First-principles data

Ag$_{2}$GeSSe$_{2}$ in #36, (001) in-plane biaxial strain of +2.4% by PBEsol => volume per atom 24.2 Å³ per atom
Ni$_{4}$AgSe$_{8}$ in #216 by HSE06 (remark: doubtful: the cells may be in different spin or electronic states, so their differences needn't come from the stated change) => volume per atom 20.2 Å³ per atom
Ga2AlB2N5 in Imm2 by MACE-MPA-0+D3(BJ) (machine-learned potential) => volume per atom 8.7 Å³ per atom
Sc$_{5}$Sb in #65 by r2SCAN => volume per atom 23.5 Å³ per atom
Fe$_{3}$Se$_{4}$ in #176 by PBEsol => volume per atom 17.2 Å³ per atom [expt.: Fe3Se4 (C2/m): volume = 17.70 Å³/atom (diffraction)]
LuCuO$_{2}$ in #194 by BEEF-vdW => volume per atom 15.2 Å³ per atom
Sc3Ni2Cu in P-3m1 by PET-OMAD-S (machine-learned potential) => volume per atom 15.6 Å³ per atom
Nb8Re in I4/mmm, at 8 GPa by r2SCAN => volume per atom 16.9 Å³ per atom
Pb$_{2}$NbTaO$_{6}$ in #123, under an applied pressure of 4 GPa by r2SCAN => volume per atom 13.1 Å³ per atom
Al$_{8}$Pb in #139 by PBEsol => volume per atom 18.1 Å³ per atom
LaTa$_{2}$Ge$_{2}$ in #139, (100) in-plane biaxial strain of -1.5% by PET-OMAD-S (machine-learned potential) => volume per atom 20.1 Å³ per atom
AgInGa$_{5}$ in #123, (110) in-plane biaxial strain of -1.2% by r2SCAN => volume per atom 19.7 Å³ per atom
epsilon-NbN in P63/mmc by PET-OMat-S (machine-learned potential) => volume per atom 11.1 Å³ per atom [expt.: NbN (Fm-3m): volume = 10.52 Å³/atom (diffraction)]
Ta5Ga2C3 in R-3m by PBEsol => volume per atom 13.4 Å³ per atom
C$_{22}$H$_{18}$O$_{2}$ in #2, under an applied pressure of 1 GPa by HSE06+D3(BJ) (remark: doubtful: the cell isn't fully relaxed) => volume per atom 8.5 Å³ per atom [expt.: C22H18O2 (P-1) at ambient pressure: volume = 9.35 Å³/atom (100 K, diffraction)]
Sr$_{2}$TiPtO$_{6}$ in #87 by r2SCAN => volume per atom 12.2 Å³ per atom